{"formula": "SrAgIn₂Sn", "sg": "I4mm", "xc": "DFT-r2SCAN", "volume [Å³ per atom]": 27}
{"formula": "MnRh", "sg": "Pm-3m", "xc": "DFT-PBEsol", "volume [Å³ per atom]": 13, "observed": "volume 14.10 Å³/atom (diffraction)"}
{"formula": "CuAl", "sg": "Pm-3m", "xc": "DFT-PBEsol", "volume [Å³ per atom]": 13, "observed": "CuAl (C2/m): volume 14.03 Å³/atom (diffraction)"}
{"formula": "Ti₆TlInN₂", "sg": "P4/mmm", "case": "2/2 superlattice", "xc": "DFT-r2SCAN", "volume [Å³ per atom]": 15}
{"formula": "Ta₃Nb₃GaPt", "sg": "R-3", "case": "2/2 superlattice", "xc": "DFT-PBEsol", "volume [Å³ per atom]": 17}
{"formula": "NbSnAs", "sg": "P4/nmm", "xc": "DFT-r2SCAN", "volume [Å³ per atom]": 20}
{"formula": "Ta₄W₂TiAl", "sg": "P4/mmm", "case": "1/1 superlattice", "xc": "DFT-HSE06", "volume [Å³ per atom]": 17}
{"formula": "FePtNiCu", "sg": "I-4m2", "xc": "SevenNet-l3i5 (machine-learned potential)", "volume [Å³ per atom]": 13}
{"formula": "YRhIn₂", "sg": "Cmcm", "xc": "PET-OMat-S (machine-learned potential)", "volume [Å³ per atom]": 22}
{"formula": "Ba₃SrCa₄Si₄", "sg": "Pm", "xc": "DFT-PBEsol", "volume [Å³ per atom]": 31}
{"formula": "BaSrFeRuO₆", "sg": "R-3m", "case": "2/2 superlattice", "xc": "DFT-PBEsol", "volume [Å³ per atom]": 12}
{"formula": "tetragonal LaC2", "sg": "I4/mmm", "xc": "r2SCAN-L", "volume [Å³ per atom]": 17, "observed": "volume 16.95 Å³/atom (diffraction)"}
{"formula": "Zr3Cu2In", "sg": "P4/mmm", "xc": "BEEF-vdW", "volume [Å³ per atom]": 19}
{"formula": "TiGeO₄", "sg": "P-42₁m", "case": "2/2 superlattice", "xc": "DFT-r2SCAN", "volume [Å³ per atom]": 10}
{"formula": "Mg₂Au₄AlGa", "sg": "P-3m1", "case": "1/1 superlattice", "xc": "PET-OMAD-S (machine-learned potential)", "volume [Å³ per atom]": 18}
{"formula": "PtSi₂", "sg": "Fm-3m", "xc": "DFT-r2SCAN", "volume [Å³ per atom]": 16}
{"formula": "Ti2TaNbBi2", "sg": "P4mm", "case": "1 + 1 superlattice", "xc": "DFT-PBEsol", "volume [Å³ per atom]": 19}
{"formula": "AlGaTe₃", "sg": "Imm2", "case": "1/1 superlattice", "xc": "SOGGA", "volume [Å³ per atom]": 34}
{"formula": "Nb₂Ti₂MoWCo₂", "sg": "Pma2", "case": "2/2 superlattice", "xc": "DFT-PBEsol", "volume [Å³ per atom]": 15}
{"formula": "Hf2OsIn3", "sg": "P63/mmc", "xc": "PET-OMAD-S (machine-learned potential)", "volume [Å³ per atom]": 20}
{"formula": "GdYAl₄", "sg": "F-43m", "case": "1/1 superlattice", "xc": "DFT-PBEsol", "volume [Å³ per atom]": 20}
{"formula": "TaIr5", "sg": "Cmmm", "xc": "DFT-PBEsol", "volume [Å³ per atom]": 14}
{"formula": "L10 VRh", "xc": "MACE-MPA-0 (machine-learned potential)", "volume [Å³ per atom]": 14, "observed": "volume 13.58 Å³/atom (diffraction)"}
{"formula": "HfRuGe", "sg": "P-6m2", "xc": "MS-B86bl", "volume [Å³ per atom]": 16}
{"formula": "Zr₂InAl", "sg": "Cmmm", "xc": "DFT-r2SCAN", "volume [Å³ per atom]": 21}
{"formula": "ZnIn₂GeP₄", "sg": "I-42m", "xc": "DFT-HSE06", "volume [Å³ per atom]": 23}
{"formula": "Mg₂Zn₂SSe₃", "sg": "Cm", "xc": "DFT-HSE06", "volume [Å³ per atom]": 24}
{"formula": "HfScGa₄", "sg": "Pmmm", "case": "1/1 superlattice", "xc": "DFT-r2SCAN", "volume [Å³ per atom]": 17}
{"formula": "cubic antiperovskite Sr₃SiO", "sg": "Pm-3m", "xc": "DFT-HSE06", "volume [Å³ per atom]": 25, "observed": "Sr3SiO (Pnma): volume 25.54 Å³/atom (diffraction)"}
{"formula": "BaAg₂SbAs", "sg": "I4mm", "case": "1/1 superlattice", "xc": "DFT-r2SCAN", "volume [Å³ per atom]": 26}
{"formula": "MoWB₄", "sg": "R-3m", "case": "2/2 superlattice", "xc": "DFT-PBEsol", "volume [Å³ per atom]": 9}
{"formula": "Ca2Cu2AsSb", "sg": "Pmma", "xc": "DFT-r2SCAN", "volume [Å³ per atom]": 22}